The (010) surface of marcasite-type RuP2 (Pnnm) (11.7 Å film) was studied in HSEsol, where its IP equals 6.0 eV.

Within r2SCAN, a (010) slab of WNb (Cmmm, orthorhombic) (13.7 Å thick film) is found to have an electronic density of states near the Fermi level (within about 0.2 eV) of 0.763 states/eV per atom.

half-Heusler YNiBi was studied in r2SCAN, where its V/N equals 22 Å^3/atom.

A neutral antimony-on-gallium antisite (next to 2 P and 2 Sb) in InGa₂PSb₂ (Imm2, orthorhombic) (30-atom supercell) was studied in PBEsol, where its average outward displacement of the defect's nearest neighbors equals 0.207 Å and its largest host-atom relaxation distance equals 0.442 Å.

Nitrogen-site sulfur (next to 2 Al and 4 Sc) in YSc₂AlN₄ (Pmmm, orthorhombic) (substitution level 1/16) was studied in PBE (remark: doubtful: it includes the strain energy of another functional's geometry), where its substitutional energy equals 1.0 eV.

A (010) slab of RuVO₄ (P2₁/c, monoclinic) (4.8 Å thick film) was studied in PET-OMat-S (machine-learned potential), where its specific surface energy equals 1.2 J m-2.

ordered ZnZr₀.₅Ti₀.₅O₃ (C2/m, monoclinic) was studied in PBEsol, where its formation enthalpy equals -2.5 eV/atom.

Within MACE-MPA-0 (machine-learned potential), NiAgCu₂ (P2₁/m, monoclinic) (remark: without LO-TO splitting) is found to have a highest optical phonon frequency at Γ of 258 cm^-1.

HfTi₂N₃ (P3̄m1, trigonal) was studied in MACE-MPA-0 (machine-learned potential) (remark: without LO-TO splitting), where its highest optical phonon frequency at Γ equals 510 cm^-1.

Within vdW-DF-cx, tin-site tungsten in SnReS₃Se (P3m1, trigonal) (substitution level 1/4) (remark: doubtful: it includes the strain energy of another functional's geometry) is found to have a substitutional energy of -1.2 eV.

NbWS3Se (P3m1) was studied in optB88-vdW, where its electronic density of states near the Fermi level (within about 0.4 eV) equals 0.376 states/eV per atom.

A neutral nitrogen-site vacancy (site 2 of 2) in Ti₄CN₃ (P3̄m1, trigonal) (32-atom supercell, elemental reference states) was studied in PW91 (remark: doubtful: it includes the strain energy of another functional's geometry), where its energy of formation equals 3.7 eV.

A (001) slab of α-cristobalite SiO₂ (P4₁2₁2, tetragonal) (8.8 Å thick film) was studied in PW91, where its computed energy gap equals 4.4 eV. As measured, bulk SiO2 (quartz, P3121) has a band gap of 9.0 eV (approximate).

Within LDA, a (101̄0) slab of Co₂AlPb₂ (P3̄m1, trigonal) (6.9 Å thick film) is found to have a specific surface energy of 1.7 J m-2.

Within PBE, vanadium-site hafnium in ZnV₂O₆ (C2, monoclinic) (substitution level 1/8) is found to have a net magnetic moment of the simulation cell (spin only) of 1 μB and a largest atomic spin magnetic moment of 0.323 μB.

Selenium-site bromine (site 2 of 3) in ordered In₀.₂₅Ga₀.₇₅Te₀.₂₅Se₀.₇₅ (P3m1, trigonal) (substitution level 1/12) was studied in PBE+D3(BJ), where its substitutional energy equals 0.3 eV.

ordered LiZn₀.₇₅Cd₀.₂₅P (P4̄3m, cubic) was studied in PBE (remark: doubtful), where its average ε∞ equals 10.29 and its mean long-wavelength refractive index equals 3.207.

Within PBEsol, a neutral oxygen-site vacancy (site 4 of 4) in ordered Hf₀.₅Ti₀.₅O₂ (P2₁, monoclinic) (24-atom supercell) is found to have an average outward displacement of the defect's nearest neighbors of 0.021 Å and a largest host-atom relaxation distance of 0.120 Å.

L10 FeNi was studied in r2SCAN, where its V/N equals 11 Å^3/atom. Experimentally, FeNi (P4/mmm) has a volume of 11.49 Å³/atom (diffraction).

A (110) slab of NaCl-type SrTe (7.1 Å thick film) was studied in MACE-MPA-0 (machine-learned potential), where its specific surface energy equals 0.6 J m-2.

Within PBE, mercury-site calcium in cubic perovskite CsHgF₃ (substitution level 1/7) is found to have a unit cell dimension a of 4.658 Å, an average distance from the dopant site to its 6 nearest neighbors of 2.274 Å and a change in average atomic volume of -0.892 %.

AlNbO4 (Pbcn) was studied in r2SCAN, where its computed energy gap equals 3.2 eV.

Within PBEsol+D3, AuCuAl₂O₄ (P6̄m2, hexagonal) is found to have a computed largest energy gap near the Fermi level of 1.079 eV and a computed E_gap (HOMO-LUMO) of 1.079 eV.

Within LDA, a two-dimensional (2D) nanosheet of GeCrTe₃ (R3̄, rhombohedral) (1L nanosheet) is found to have a conduction band minimum below the vacuum level of 4.9 eV.